r²SCAN predicts that a neutral O monovacancy (VO) (site 1 of 2) in Ca₃TaO₆ [#148] (40-atom cell) has a maximum host-atom displacement of 0.289 Å.
GGA-PBEsol predicts that HfTaZr [#156] has an optical reflectance for 589 nm light of 58.62 %, an index of refraction at 589 nm of 2.405, an extinction coefficient κ (λ = 589 nm) of 3.414, an index of refraction at 193 nm of 1.192 and an extinction coefficient κ (λ = 193 nm) of 2.530.
SG4 gives a neutral In monovacancy (VIn) in Pd₅CuIn₂ [#55] (32-atom cell) an electronic density of states near the Fermi level (within about 0.4 eV) of 0.598 states/eV per atom.
HISS+SOC gives Sr₂OTe(110) surface [#63] (12.2 Å film) a computed direct gap E_g,dir of 2.588 eV.
r²SCAN predicts that substitutional Nb on the W site (NbW) in WAl₅ [#182] (1 in 6) has a substitutional energy of -0.57 eV.
HSE06 gives substitutional Zr on the La site (ZrLa) in La₂Rh₃AuSb₄ [#21] (1 in 6) a substitutional energy of 2.73 eV.
HSE12s predicts that CrCuAl(100) surface [#129] (8.8 Å film) has a work function φ of 3.84 eV.
r²SCAN predicts that Sr₄N₂BrI [#166] has a unit-cell parameter a of 3.975 Å and a c of 45.22 Å.
DD-r²SCANH gives substitutional Mn on the vanadium site (Mn(V)) in orthorhombic vanadia [#59] (1 in 8) (remark: doubtful) a computed maximum gap around the Fermi energy of 3.598 eV. In experiments on undoped V2O5 (layered bulk V2O5, Pmmn), the optical gap is 2.35 eV (optical measurement from earlier literature).
GGA-PBEsol gives Zr₃Ti₃SiAs₂ [#189] a bulk modulus B of 150 GPa.
HISS gives the (100) surface of Sr2Pd [I4/mcm] (14.9 Å film) a computed electronic band gap of 0.00 eV.
GGA-PBEsol gives Pb substituting for In in MgInF5 [C2/c] (1 in 4) a net spin magnetization integrated over the cell of 1 μB and a maximum spin magnetic moment on a single atom of 0.219 μB.
GGA-PBEsol gives TaNbMnB₄(010) surface [#44] (8.0 Å film) a work function φ of 4.84 eV.
HSE06 predicts that Sn₃P₄(112̄0) surface [#166] (8.2 Å film) has a computed electronic band gap of 0.27 eV.
GGA-PBEsol predicts that a neutral H interstitial defect (Hᵢ) in Si₄Sn₃Ge [#215] (32-atom cell, from the pure elements) has a formation energy of 1.22 eV.
r²SCAN gives a neutral Ag monovacancy (VAg) (site 6 of 6) in BaAg₁₀Zn₂ [#2] (26-atom cell) an electronic density of states near the Fermi level (within about 0.4 eV) of 0.320 states/eV per atom.
HSE12s predicts that NaCl-type gallium(II) telluride has a computed electronic band gap of 0.00 eV. When GaTe (layered, C2/m) is measured, the band gap is 1.66 eV (300 K).
r²SCAN predicts that Sc₅SbTe₄(100) surface [#87] (9.2 Å film) has a work function φ of 3.22 eV.
GW (G₀W₀@PBEsol) predicts that Co₄P₄TeSe₃ [#7] has a computed electronic band gap of 1.05 eV.
PET-MAD-S 1.6 (machine-learned potential) predicts that Pb₃CdS₂Se₂(112̄0) surface [#166] (10.4 Å film) has an E_surf of 0.38 J m-2.
GGA-PBEsol predicts that Nb₂S(100) surface [#12] (13.6 Å film) has an electronic density of states near the Fermi level (within about 0.2 eV) of 0.580 states/eV per atom.
GGA-PBEsol gives substitutional Co on the Cu site (CoCu) (site 1 of 4) in Mg₃ZrCu₈ [#156] (1 in 24) an electronic density of states near the Fermi level (within about 0.4 eV) of 0.506 states/eV per atom, a degree of spin polarisation around E_F of -10.46 %, a net spin magnetization integrated over the cell of 1.341 μB and a maximum spin magnetic moment on a single atom of 1.099 μB.
GGA-PBEsol predicts that a neutral Mn monovacancy (VMn) in Mn₂FeGa [#123] (32-atom cell) has an electronic density of states near the Fermi level (within about 0.4 eV) of 0.926 states/eV per atom, a degree of spin polarisation around E_F of 14.81 %, a net spin magnetization integrated over the cell of 43.8 μB and a maximum spin magnetic moment on a single atom of 2.082 μB.
HSE06 gives a neutral S monovacancy (VS) in Ti₄GaC₂S [#187] (32-atom cell) an electronic density of states near the Fermi level (within about 0.4 eV) of 0.263 states/eV per atom.